tetragonal Ag<sub>2</sub>CuSn [I-4m2, #119] | GGA-PBEsol | ρ: 9.823 g/cm^3 | mean nearest-neighbour (NN) spacing: 2.854 Å | unit cell dimension a: 4.134 Å | lattice constant c: 7.875 Å | mean distance between the tin site and the 12 closest atoms: 2.877 Å
MgAl<sub>2</sub>O<sub>4</sub> spinel [Fd-3m, #227], -3% [001] uniaxial strain | GGA-PBEsol | ρ: 3.577 g/cm^3 | mean nearest-neighbour (NN) spacing: 1.905 Å | minimum distance from O to its nearest neighbors: 1.899 Å | maximum first-shell O–neighbour separation r<sub>max</sub>: 1.940 Å | average transverse strain: 1.135 %; vs measured: unstrained MgAl2O4 (Fd-3m): density = 3.58 g/cm³ (293 K)
cubic Nb<sub>3</sub>In [Pm-3n, #223] | r²SCAN | ρ: 8.733 g/cm^3 | mean nearest-neighbour (NN) spacing: 2.733 Å | unit cell dimension a: 5.309 Å | mean distance between the indium site and the 12 closest atoms: 2.968 Å; vs measured: a = 5.303 Å (experimental column of Table I)
cubic PdAg<sub>2</sub>Sn [Fm-3m, #225] | GGA-PBEsol | ρ: 10.57 g/cm^3 | mean nearest-neighbour (NN) spacing: 2.823 Å | unit cell dimension a: 6.519 Å | mean distance between the palladium site and the 8 closest atoms: 2.823 Å
fluorite-type PtGa2 [Fm-3m], -1% biaxial strain in the (110) plane | GGA-PBEsol | ρ: 10.80 g/cm^3 | mean nearest-neighbour (NN) spacing: 2.551 Å | minimum distance from Ga to its nearest neighbors: 2.551 Å | maximum first-shell Ga–neighbour separation r<sub>max</sub>: 2.563 Å
half-Heusler TiCoSb, (001)-plane biaxial strain: +1.2% | GGA-PBEsol | ρ: 7.586 g/cm^3 | mean nearest-neighbour (NN) spacing: 2.533 Å | minimum distance from Co to its nearest neighbors: 2.533 Å | maximum first-shell Co–neighbour separation r<sub>max</sub>: 2.533 Å | out-of-plane strain normal to (001): -0.744 %
TaMo [P4/mmm], 3 + 3 superlattice | GGA-PBEsol | ρ: 14.04 g/cm^3 | mean nearest-neighbour (NN) spacing: 2.756 Å | unit cell dimension a: 3.187 Å | lattice constant c: 9.676 Å | average bond length from Mo to its 8 closest atoms: 2.740 Å | average bond length from Ta to its 8 closest atoms: 2.803 Å
α-Ge | GGA-PBEsol | ρ: 5.286 g/cm^3 | mean nearest-neighbour (NN) spacing: 2.456 Å | unit cell dimension a: 5.673 Å | minimum pair distance r<sub>min</sub> around Ge sites: 2.456 Å; vs measured: density = 5.33 g/cm³ (300 K, intrinsic), a = 5.657 Å (single crystal, p-type, net acceptors 3e16 cm-3)